{"compound": "ScGaN2", "space_group": "P3m1", "method": "r²SCAN", "V/N [A^3/atom]": 13.0}
{"compound": "SnGeS4", "space_group": "I41/a", "method": "r²SCAN+D3(BJ)-ATM", "V/N [A^3/atom]": 24.3}
{"compound": "F6TiTl2", "space_group": "P-3m1, trigonal", "method": "PBEsol", "V/N [A^3/atom]": 15.9}
{"compound": "O4SiTi", "space_group": "I-4, tetragonal", "method": "PBEsol", "V/N [A^3/atom]": 20.6}
{"compound": "hexagonal GaN", "method": "AM05", "V/N [A^3/atom]": 11.3, "observed": "volume = 11.52 Å³/atom (diffraction)"}
{"compound": "Ag6AsPS6", "space_group": "R3", "method": "PET-OMat-S (machine-learned potential)", "remark": "doubtful: it relaxed to a cell whose proportions differ from the given one's by over 8%", "V/N [A^3/atom]": 22.4}
{"compound": "Fe3NiPt2", "space_group": "C2/m, monoclinic", "method": "EAM (force field)", "V/N [A^3/atom]": 11.9}
{"compound": "BaGe2Pb", "space_group": "C2/m, monoclinic", "method": "PET-OMAD-S (machine-learned potential)", "V/N [A^3/atom]": 27.4}